Calculated properties

Formula  Symmetry  System  Theory  Result  experiment
B2 AuMg  -  -  DFT-PBE  lattice parameter a 3.302 angstrom  a = 3.259 Å (CsCl type)
SSeTe2Zn4  P3m1, trigonal  cadmium on the zinc site (CdZn) (next to 1 S and 3 Te), site fraction 1/16  DFT-PBE  lattice parameter a 4.181 angstrom; c lattice constant 13.68 angstrom; average of the 4 shortest interatomic distances from the doping site 2.686 angstrom; atomic volume change ΔΩ/Ω_0 1.469 %  -
chalcopyrite CdSnP2  I-42d  -  DFT-r2SCAN  lattice parameter a 5.933 angstrom; c lattice constant 11.60 angstrom; ρ 4.769 g/cm3; mean NN distance 2.536 angstrom; average distance from P to its 4 nearest neighbors 2.550 angstrom  a = 5.9, c = 11.52 Å, density = 4.853 g/cm³ (chalcopyrite, X-ray)
PdGa5  I4/mcm  -  DFT-PBEsol  lattice parameter a 6.395 angstrom; c lattice constant 9.919 angstrom  a = 6.435, c = 9.987 Å (powder XRD)
Sr2ZrTiO6  I4/m  -  DFT-PBEsol  lattice parameter a 5.611 angstrom; c lattice constant 8.079 angstrom  -
beta-N4Sn3  -  carbon on the nitrogen site (CN) (site 1 of 2), site fraction 1/16  DFT-PBEsol  lattice parameter a 8.898 angstrom; c lattice constant 3.427 angstrom; average of the 3 shortest interatomic distances from the doping site 2.101 angstrom; atomic volume change ΔΩ/Ω_0 1.296 %  -
pyrite-type IrS2  -  niobium on the iridium site (NbIr), site fraction 1/8  DFT-PBEsol  lattice parameter a 5.702 angstrom; average of the 6 shortest interatomic distances from the doping site 2.415 angstrom; atomic volume change ΔΩ/Ω_0 1.183 %  -
AlAsB2P2  Imm2, orthorhombic  tin on the aluminum site (SnAl), site fraction 1/5  DFT-PBEsol  lattice parameter a 3.425 angstrom; length of lattice vector b 3.453 angstrom; c lattice constant 15.32 angstrom; average of the 4 shortest interatomic distances from the doping site 2.485 angstrom; atomic volume change ΔΩ/Ω_0 1.286 %  -
MnB2  P6/mmm  Fe substituting for Mn, 1 in 8  DFT-PBEsol  lattice parameter a 2.978 angstrom; c lattice constant 2.894 angstrom; average of the 12 shortest interatomic distances from the doping site 2.246 angstrom; atomic volume change ΔΩ/Ω_0 -0.120 %  -
Al3InO6  R3, rhombohedral  -  DFT-PBE  lattice parameter a 4.998 angstrom; c lattice constant 13.44 angstrom  -
Al6AsP2Sb3  Cm  -  DFT-PBEsol  lattice parameter a 7.157 angstrom; length of lattice vector b 12.40 angstrom; c lattice constant 7.190 angstrom; ρ 3.664 g/cm3; mean NN distance 2.464 angstrom; ∠(a, c) of the conventional cell 109.4 °  -
SiTi  Cmmm, orthorhombic  zirconium on the titanium site (ZrTi), site fraction 1/16  DFT-PBE  lattice parameter a 3.669 angstrom; length of lattice vector b 4.241 angstrom; c lattice constant 3.817 angstrom; average of the 12 shortest interatomic distances from the doping site 2.843 angstrom; atomic volume change ΔΩ/Ω_0 1.668 %  -
face-centered cubic Zn  -  -  DFT-PBEsol  lattice parameter a 3.823 angstrom; ρ 7.771 g/cm3; mean NN distance 2.703 angstrom; shortest interatomic distance 2.703 angstrom  Zn (distorted hcp, P63/mmc): density = 7.13 g/cm³
Al16Ir7Ti6  Fm-3m, cubic  tin on the aluminum site (SnAl) (9-fold site), site fraction 1/16  DFT-PBE  lattice parameter a 12.23 angstrom; average of the 9 shortest interatomic distances from the doping site 2.753 angstrom; atomic volume change ΔΩ/Ω_0 1.896 %  -
HfSnS2Se2  P3m1  Zr substituting for Sn, 1 in 4  PBE+D3(BJ)  lattice parameter a 3.707 angstrom; c lattice constant 11.87 angstrom; average of the 6 shortest interatomic distances from the doping site 2.645 angstrom; atomic volume change ΔΩ/Ω_0 0.192 %  -
HgMgSe2  P3m1, trigonal  antimony on the selenium site (SbSe) (next to 1 Hg and 3 Mg), 5.56% Sb doping  DFT-r2SCAN  lattice parameter a 4.314 angstrom; c lattice constant 7.023 angstrom; average of the 4 shortest interatomic distances from the doping site 2.768 angstrom; atomic volume change ΔΩ/Ω_0 1.344 %  -
CHf  I4/mmm, tetragonal  biaxially strained by +1% in the (001) plane  DFT-PBEsol  lattice parameter a 3.289 angstrom; c lattice constant 4.586 angstrom  -
GeMnPd  P-62m, hexagonal  molybdenum on the manganese site (MoMn), site fraction 1/9  DFT-PBEsol  lattice parameter a 7.054 angstrom; c lattice constant 2.990 angstrom; average of the 13 shortest interatomic distances from the doping site 2.809 angstrom; atomic volume change ΔΩ/Ω_0 1.026 %  -
CaF2-type CoSi2  -  zinc on the cobalt site (ZnCo), site fraction 1/8  DFT-r2SCAN  lattice parameter a 5.355 angstrom; average of the 8 shortest interatomic distances from the doping site 2.446 angstrom; atomic volume change ΔΩ/Ω_0 2.370 %  -
C16 Al2Cu  -  -  DFT (LDA)  lattice parameter a 5.948 angstrom; c lattice constant 4.791 angstrom  a = 6.04, c = 4.86 Å (Fe2B type)
Mo4S2Se3Te3  P3m1, trigonal  -  r2SCAN+rVV10  lattice parameter a 3.356 angstrom; c lattice constant 26.72 angstrom  -
AlAs2Ga2P  P3m1, trigonal  -  DFT-PBE  lattice parameter a 4.006 angstrom; c lattice constant 9.793 angstrom  -
Nb4AsP3  Cc  -  DFT-PBE  lattice parameter a 9.558 angstrom; length of lattice vector b 9.557 angstrom; c lattice constant 6.230 angstrom  -
Cd2MgO6Zn3  C2, monoclinic  antimony on the cadmium site (SbCd), 12.5% Sb doping  DFT-PBE  lattice parameter a 10.68 angstrom; length of lattice vector b 4.801 angstrom; c lattice constant 6.806 angstrom; average of the 4 shortest interatomic distances from the doping site 2.142 angstrom; atomic volume change ΔΩ/Ω_0 0.956 %  -
SiGe2N4  P21/m  -  DFT-PBEsol  lattice parameter a 7.913 angstrom; length of lattice vector b 3.035 angstrom; c lattice constant 7.944 angstrom; ρ 4.588 g/cm3; mean NN distance 1.784 angstrom; ∠(a, c) of the conventional cell 119.5 °  -
GeN4Si2  Pm, monoclinic  boron on the germanium site (BGe) (site 1 of 2), site fraction 1/4  DFT-PBEsol  lattice parameter a 7.647 angstrom; length of lattice vector b 2.923 angstrom; c lattice constant 7.702 angstrom; average of the 4 shortest interatomic distances from the doping site 1.614 angstrom; atomic volume change ΔΩ/Ω_0 -3.693 %  -
tetragonal perovskite HfO3Sr  -  -  DFT-PBE  lattice parameter a 5.789 angstrom; c lattice constant 8.348 angstrom; ρ 7.459 g/cm3; mean NN distance 2.199 angstrom; shortest interatomic distance 2.087 angstrom  HfO3Sr (orthorhombic perovskite, Pnma): density = 7.6 g/cm³
Cl2Sr  Pnnm, orthorhombic  -  DFT-r2SCAN  lattice parameter a 6.673 angstrom; length of lattice vector b 6.735 angstrom; c lattice constant 4.474 angstrom; ρ 2.618 g/cm3; mean NN distance 2.895 angstrom; shortest interatomic distance 2.895 angstrom  Cl2Sr (fluorite, Fm-3m): density = 3.052 g/cm³ (300 K, X-ray density)
S8Sn3Zr  R-3m, rhombohedral  -  DFT-PBE  lattice parameter a 7.470 angstrom; c lattice constant 18.25 angstrom  -
B2C2La  P4/mbm, tetragonal  -  DFT-PBEsol  lattice parameter a 5.380 angstrom; c lattice constant 3.915 angstrom  a = 5.402, c = 3.959 Å (diffraction)
N3NbTi2  Immm, orthorhombic  -  DFT-PBE  lattice parameter a 3.037 angstrom; length of lattice vector b 4.312 angstrom; c lattice constant 9.169 angstrom; ρ 6.379 g/cm3; mean NN distance 2.128 angstrom; shortest interatomic distance 2.117 angstrom  -
niningerite (MgS)  -  -  DFT-PBEsol  lattice parameter a 5.178 angstrom; ρ 2.696 g/cm3; mean NN distance 2.589 angstrom; shortest interatomic distance 2.589 angstrom  a = 5.2 Å (298 K, X-ray powder diffraction), density = 2.68 g/cm³ (cubic, 298 K)